PBEsol run on CsCl-type RhIn (remark: without LO-TO splitting) finished: highest zone-center phonon frequency = 179 cm-1
r2SCAN run on calcia, +2.4% isotropic strain within the (001) plane finished: calculated band gap = 4.06 eV; vs observed: unstrained CaO (Fm-3m): optical gap = 6.9 eV (at an unstated temperature)
PET-OMat-S (machine-learned potential) run on VMoC in P3m1, no. 156 (remark: without LO-TO splitting) finished: highest zone-center phonon frequency = 652 cm-1
r2SCAN+D3(BJ)-ATM run on TaGaN2 in P3m1, no. 156 finished: resistivity times mean free path, ρλ (in the basal plane) = 16.59 10⁻¹⁶ Ω m², resistivity times mean free path, ρλ (along c) = 9.746 10⁻¹⁶ Ω m²
r2SCAN run on body-centered tetragonal indium, sheared by +1.5% between the [001] and [100] axes (remark: doubtful: the k-mesh, or the interpolation on it, may be too coarse) finished: Drude plasma energy (mean over directions) = 10.87 eV, resistivity times mean free path, ρλ (mean over directions) = 7.098 10⁻¹⁶ Ω m²; vs observed: unstrained In (I4/mmm): plasma energy = 10.9 eV (unrestricted Drude plus two-Lorentz fit)
GFN1-xTB (tight binding) run on gallium(III) arsenide finished: volume = 24.1 Å³/atom; vs observed: volume = 22.59 Å³/atom (diffraction)
PBEsol run on CsK3F4 in Pm-3m, no. 221 finished: formation energy = -2.67 eV/atom
PBEsol run on Zn2SSe in P3m1, no. 156, -0.8% isotropic strain within the (0001) plane finished: lowest optical phonon at the zone centre (negative if imaginary) = 58.54 cm⁻¹
r2SCAN run on NiAgCu2 in P4/mmm finished: calculated band gap = 0.00 eV
rev-vdW-DF2 run on Al2SeS in R3m, no. 160 finished: bulk modulus = 32 GPa
LDA run on orthorhombic silicon disulfide in Ibam, no. 72, -1.2% isotropic strain within the (100) plane finished: calculated band gap = 2.37 eV
PBE run on TiMoGe in P3m1, no. 156 finished: formation energy = -0.02 eV/atom